Computed values

RPBE predicts that zinc-blende mercury telluride has a volume of 38.6 Å³/atom. Experiment gives it a volume of 33.85 Å³/atom (diffraction).
PBEsol gives the indium gallium phosphide InGa2P3 [Imm2, #44] a volume of 21.7 Å³/atom.
MACE-MPA-0 (machine-learned potential) predicts that CoNiGeSi [P21/m, #11] has a volume of 12.7 Å³/atom.
MACE-MPA-0 (machine-learned potential) predicts that the cobalt nickel germanide CoNi2Ge6 [Immm, #71] has a volume of 15.7 Å³/atom.